DFT results

- Pb2MoO5 (C2/m): r²SCAN CBM effective mass 1.04 m_e
- Bi2O2Te (I4/mmm), neutral Te-on-Bi antisite, 25-atom cell, from the pure elements: r²SCAN defect formation energy 2.11 eV
- Cd₃AlMg₃ (Cm, monoclinic): optB86b-vdW (remark: doubtful: it includes the strain energy of another functional's geometry) excess enthalpy over a mechanical mixture of C2/m Mg₃Al₄ and C2/m Mg₃Cd₄ 17.25 meV per atom
- MgZnO2 (R-3m), neutral O vacancy (next to 6 Mg), 32-atom cell, from the pure elements: r2SCAN+D3(BJ) (remark: doubtful: it includes the strain energy of another functional's geometry) defect formation energy 7.43 eV
- Sn₆GaAlZr₁₀ (P3̄1m, trigonal), hafnium dopant on a zirconium site (site 2 of 3), Hf doping level: 5%: GGA-PBE mean density of states in a window of roughly ±0.4 eV centred on EF 0.643 states/eV per atom
- alpha-quartz GeO2 (P3121), (0001) surface, 9.6 Å film: GGA-PBE theoretical bandgap 3.32 eV [lab value: bulk GeO2 (hexagonal, quartz type, P3121): band gap 6.6 eV]
- MgCa₂P₂O₈ (R3̄m, rhombohedral): GGA-PBEsol theoretical density 3.454 g cm⁻³, mean nearest-neighbour (NN) spacing 1.688 Å, length of lattice vector a 5.214 Å, unit-cell parameter c 18.04 Å, mean interatomic distance between calcium and its 6 nearest neighbouring atoms 2.465 Å, mean interatomic distance between magnesium and its 6 nearest neighbouring atoms 2.299 Å
- HfTa3O8 (Pmmm): GGA-PBEsol formation energy from the elements -2.82 eV atom⁻¹
- TaWS3Se (P3m1): rev-vdW-DF2 mean density of states in a window of roughly ±0.4 eV centred on EF 0.388 states/eV per atom
- orthorhombic barium cerate (Pnma, orthorhombic), (001)-oriented surface, d_slab = 12.4 Å: r²SCAN mean nearest-neighbour (NN) spacing 2.288 Å, geometric slab thickness excluding atomic radii 11.11 Å, shortest interatomic distance d_min 2.035 Å
- HfWO5 (C2), neutral O vacancy (next to 2 W), 28-atom cell, from the pure elements: GGA-PBEsol (remark: doubtful: the cell isn't fully relaxed) defect formation energy 5.93 eV
- CuBiSeO (P4/nmm, tetragonal), (100)-oriented surface, d_slab = 5.8 Å: PW91 work function φ 3.88 eV
- arsenopyrite (iron sulfarsenide), (010)-oriented surface, d_slab = 5.6 Å: GGA-PBEsol (remark: doubtful) mean nearest-neighbour (NN) spacing 2.190 Å, geometric slab thickness excluding atomic radii 4.335 Å, shortest interatomic distance d_min 2.111 Å
- W₂KRbO₆ (Fm3̄m, cubic): LDA formation energy from the elements -2.53 eV atom⁻¹
- Sn₄SeS₃ (Pm3̄m, cubic): r²SCAN (remark: doubtful: it includes the strain energy of another functional's geometry) excess enthalpy over a mechanical mixture of Fm3̄m SnSe and Fm3̄m SnS 10.78 meV per atom
- Zn₂AsBr (R3m, rhombohedral), (112̄0)-oriented surface, d_slab = 4.0 Å: r2SCAN+rVV10 surface energy σ 0.31 J/m²
- AlIn₂As₃ (I4̄m2, tetragonal), selenium dopant on an arsenic site (next to 2 Al and 2 In), 1 out of 15: r²SCAN ΔE_sub 0.46 eV
- Ge₂Si (P1̄, triclinic), neutral germanium monovacancy (site 2 of 4), in the germanium-rich limit, using a cell of 24 atoms: PBE+rVV10L (remark: doubtful: it includes the strain energy of another functional's geometry) defect formation energy 2.32 eV
- Zn₄SSeTe₂ (Amm2, orthorhombic), copper dopant on a zinc site (next to 2 Se and 2 Te), Cu doping level: 25%: LDA theoretical maximum gap around the Fermi energy 0.201 eV, theoretical ε(lowest unoccupied) − ε(highest occupied) 0.000 eV
- ZnMg₅O₆ (C2/m, monoclinic), neutral magnesium monovacancy (site 2 of 3), 36-atom supercell: PBE+D3(BJ) theoretical maximum gap around the Fermi energy 3.487 eV, theoretical ε(lowest unoccupied) − ε(highest occupied) 0.000 eV
- ZnIn₂Te₄ (zinc indium telluride) (I4̄, tetragonal), neutral indium monovacancy (site 1 of 2), 35-atom supercell: GGA-PBEsol mean outward NN displacement Δr around the defect -0.485 Å, largest host-atom relaxation distance 0.508 Å
- Co₃Si (P6₃/mmc, hexagonal), (0001)-oriented surface, d_slab = 7.8 Å: GGA-PBEsol mean density of states in a window of roughly ±0.2 eV centred on EF 1.644 states/eV per atom
- Mo₃WZrHf (R3m, rhombohedral), iron dopant on a molybdenum site, 1 out of 12: GGA-PBEsol ΔE_sub 0.18 eV
- Mo₂W₂SeSTe₆ (Cm, monoclinic): rev-vdW-DF2 (remark: doubtful) hole effective mass mh* harmonically averaged over directions 0.610 m_e
- Zr₃HfO₈ (Pmm2, orthorhombic), fluorine dopant on an oxygen site (site 6 of 6), 1 out of 16: GGA-PBE theoretical maximum gap around the Fermi energy 4.011 eV, theoretical ε(lowest unoccupied) − ε(highest occupied) 0.000 eV
- Al₃Cu (P3̄m1, trigonal), germanium dopant on an aluminum site (next to 9 Al and 3 Cu), 1 out of 27: LDA mean density of states in a window of roughly ±0.4 eV centred on EF 0.316 states/eV per atom
- InSc₃N₄ (Pm3̄m, cubic): r²SCAN bulk modulus 206 GPa
- H2FeO2 (P-3m1), sheet, 3 layers: rev-vdW-DF2 max. atomic spin moment ms 3.609 μB
- InN (indium(III) nitride), (112̄0)-oriented surface, d_slab = 3.5 Å: HSE theoretical minimum vertical band gap 2.171 eV [lab value: bulk InN (P63mc): band gap 0.7 eV (photoluminescence)]
- cubic spinel zinc indate, neutral indium monovacancy, 28-atom supercell: GGA-PBE total magnetization of the cell 3 μB, max. atomic spin moment ms 0.371 μB
- SnGeSe4 (P2/m), sheet, 2 layers: vdW-DF-cx (remark: doubtful: so small a gap may close between the k-points) theoretical bandgap 0.07 eV
- CuPt-ordered Ga₂PAs, (112̄0)-oriented surface, d_slab = 4.0 Å: r²SCAN EA 3.54 eV